Calculated properties

At the optB88-vdW+U level, trigonal Pu2O2S (P-3m1) (uniaxial strain ∥ [0001]: +2.4%) shows a net magnetic moment μ of 2.00 μB per atom.
According to DFT (r2SCAN), orthorhombic Pb3SeTe2 (Cmmm) (4 GPa) has an electronic density of states near the Fermi level (within about 0.2 eV) of 0.473 states/eV per atom.
According to EAM (force field), tetragonal Au4Ni (I4/mmm) has a min. optical phonon freq. at Γ (imag. as negative) of 52.94 cm-1.
At the DFT (r2SCAN) level, monoclinic ZrTa6C7 (C2/m) (+1% (001) biaxial strain) shows an electronic density of states near the Fermi level (within about 0.4 eV) of 0.287 states/eV per atom, a strain energy of 4.584 meV/atom and an average in-plane stress (tensile positive) of 6.372 GPa.
At the DFT (PBEsol) level, Ti2Se3Te (P-6m2) shows an electronic density of states near the Fermi level (within about 0.4 eV) of 0.654 states/eV per atom.
At the SCAN level, orthorhombic Fe3PtNi2 (Cmmm) shows an electronic density of states near the Fermi level (within about 0.2 eV) of 0.538 states/eV per atom, an electron spin polarization in an energy window around E_F of -46.81 % and a highest spin magnetic moment among all atomic sites of 3.000 μB.
At the PBEsol+DMFT level, BaPdCl6 (R-3m) shows a long-time d-shell moment in the paramagnet (maximum over sites) of 0.023 μB and a largest unscreened (instantaneous) d-shell local moment of 1.066 μB.
At the hybrid DFT (HSE06) level, orthorhombic Al2Ga3As5 (Imm2) shows a calculated band gap of 1.89 eV. When Al0.40Ga0.60As (alloy, F-43m) is measured, the band gap is 1.92 eV (film, 296 K, band-edge photoluminescence peak energy, composition by AES).
According to DFT (LDA), cubic NpS (Pm-3m) has an electronic density of states near the Fermi level (within about 0.2 eV) of 2.402 states/eV per atom, a mean magnitude of the group velocity on the Fermi surface of 1.774 10⁵ m/s, an electron spin polarization in an energy window around E_F of 79.41 % and a highest spin magnetic moment among all atomic sites of 3.835 μB. As measured, NpS (Fm-3m) has an ordered moment of 0.9 μB (for Np).
According to DFT (PBEsol), hexagonal YIr2Zn3 (P6/mmm) has an elastic stiffness c33 of 288.3 GPa, an elastic stiffness c44 of 64.93 GPa, a polycrystalline Poisson's ratio ν (Hill average) of 0.336, a polycrystalline longitudinal elastic wave velocity v_l of 4.480 km/s, a transverse wave speed c_T in a polycrystalline solid of 2.227 km/s and a Debye temperature derived from elastic moduli of 293.1 K.
According to AM05, tetragonal BaAgCuSb2 (P4/nmm) has a calculated band gap of 0.00 eV.
According to DFT (PBEsol), SnVF5 (Immm) (spins ferromagnetic) has a calculated band gap of 0.00 eV.
At the DFT (r2SCAN) level, chalcopyrite AgGaSe2 (applied [110]–[001] shear of +2.25%) shows a conduction-band effective mass of 0.10 mₑ.
At the PET-OMat-S (machine-learned potential) level, orthorhombic LiTcO4 (Cmcm) shows a bulk modulus of 20 GPa.
At the rVV10 level, triclinic C7H3ClN2O2 (P-1) shows a volume per atom of 12.1 Å³ per atom. In the lab, it shows a volume of 12.91 Å³/atom (294 K, diffraction).
According to MS1, orthorhombic PdSn4 (Ccce) (uniaxial strain ∥ [100]: +1%) has a strain energy of 0.639 meV/atom and a uniaxial normal stress (compression negative) of 0.954 GPa.
According to M11, Cd3Hg3S2Se4 (P3m1) has a calculated band gap of 4.81 eV.
According to mBEEF, cubic Rb2NaFeBr6 (Fm-3m) (lattice fixed to that of Cs2NaFeBr6) has a net magnetic moment μ of 0.50 μB per atom.
At the PBEsol+U level, tetragonal ZrGeO4 (I4_1/amd) shows a calculated minimum direct band gap of 4.276 eV.
According to LAK, orthorhombic MgScPt4Ga2 (Amm2) has an electronic density of states near the Fermi level (within about 0.2 eV) of 0.315 states/eV per atom.
According to LCBOP (force field), BC8 C has a volume per atom of 5.7 Å³ per atom. Measurements on C (Fd-3m) find a volume of 5.67 Å³/atom (293 K, diffraction).
According to MACE-MPA-0 (machine-learned potential), tetragonal SnGeSi6 (I-4) (+1.2% (100) biaxial strain) has a volume per atom of 22.8 Å³ per atom.
According to r2SCAN+D3(BJ), alpha-UH2O4 has a static dielectric constant κ of 9.4.
According to DFT (r2SCAN), NbGeC2 (P3m1) (+2% biaxial strain in the (0001) plane, other dimensions held) has an average distance from each atom to its closest neighbor of 2.047 Å, a shortest center-to-vertex distance in the C coordination polyhedron of 2.018 Å and a d_max from C to its first coordination shell of 2.187 Å.